Formula; Space group; System; Method; Remark; Result; lab value
CrTaO4; I4_1md, #109; (110)-oriented surface, film thickness 9.3 Å; PBEsol; -; conduction band minimum below the vacuum level 5.23 eV; -
Sn4As3; R-3m, #166; (10-11)-oriented surface, film thickness 10.7 Å; LDA; -; vacuum work function 4.61 eV; -
YInAl10N12; P-1, #2; -; HSE06@PBE; -; computed energy gap 4.87 eV; -
ordered Hf0.5Zr0.5; P-6m2, #187; (11-20)-oriented surface, film thickness 11.1 Å; PBEsol; -; "nearest-neighbor distance averaged over all atoms 3.021 Å; z_max − z_min of the slab's atomic positions 9.256 Å; shortest interatomic distance 2.971 Å"; -
GeSb2Te4; -; freestanding sheet; PBEsol; -; "computed largest eigenvalue gap in the neighborhood of the Fermi level 0.326 eV; computed E_LUMO − E_HOMO 0.326 eV"; -
TiNbCN; R3m; Mn substituting for Ti, 1 in 7; PBEsol; -; "lattice constant a 3.058 Å; lattice parameter c 15.03 Å; avg. dopant–NN distance (6 neighbors) 2.149 Å; ΔV_atom/V_atom -0.629 %"; -
InGa5As6; Pmm2, #25; neutral vacancy on the Ga sublattice (VGa) (site 1 of 3), 24-atom cell, chemical potentials of the pure elements; MACE-MPA-0 (machine-learned potential); -; E_f 2.38 eV; -
ilmenite-type ZnSnO3; -; (0001)-oriented surface, film thickness 14.0 Å; PBEsol; -; "nearest-neighbor distance averaged over all atoms 1.993 Å; z_max − z_min of the slab's atomic positions 11.91 Å; shortest interatomic distance 1.884 Å"; -
PbCdSeTe; R3m, #160; neutral Se-on-Te antisite defect (SeTe), +3% biaxial epitaxial strain on (0001) (ordered-phase indexing), 28-atom simulation cell; HSE06@PBE; -; "computed largest eigenvalue gap in the neighborhood of the Fermi level 0.568 eV; computed E_LUMO − E_HOMO 0.568 eV"; -
CsNiCl3; P6_3/mmc, #194; -; PBEsol; -; largest atomic spin magnetic moment 1.414 Bohr magnetons; ordered moment 0.9 μB (for Ni, neutron diffraction)
L12 ScIn3; Pm-3m; -; PBEsol; doubtful; "DOS within ~0.2 eV of EF 0.513 states/eV per atom; avg. Fermi velocity vF 5.769 10⁵ m/s"; -
Mn2AlB2 MAB phase; Cmmm, #65; substitutional Fe impurity at the Mn site (FeMn), sublattice concentration 1/10; PBE; -; "lattice constant a 2.891 Å; cell length b 11.07 Å; lattice parameter c 2.843 Å; avg. dopant–NN distance (6 neighbors) 2.136 Å; ΔV_atom/V_atom 0.360 %"; -
monoclinic Ga2O3; -; (100)-oriented surface, film thickness 6.1 Å; LDA; -; conduction band minimum below the vacuum level 5.63 eV; electron affinity 4 eV (single crystal, (100) face, photoemission spectroscopy)
GaAl2P3; I-4m2, #119; (100)-oriented surface, film thickness 5.8 Å; PBEsol; -; "nearest-neighbor distance averaged over all atoms 2.340 Å; z_max − z_min of the slab's atomic positions 4.281 Å; shortest interatomic distance 2.321 Å"; -
GaAlNAs; P3m1, #156; neutral vacancy on the N sublattice (VN), cell size N_atoms = 36; PBE; -; "average outward displacement of the defect's nearest neighbors -0.875 Å; greatest distance moved by any host atom 0.875 Å"; -
ordered AlAs0.5Sb0.5; R3m, #160; substitutional Zn impurity at the Al site (ZnAl) (next to 3 As and 1 Sb), sublattice concentration 1/16; PET-OMat-S (machine-learned potential); -; substitutional energy 0.47 eV; -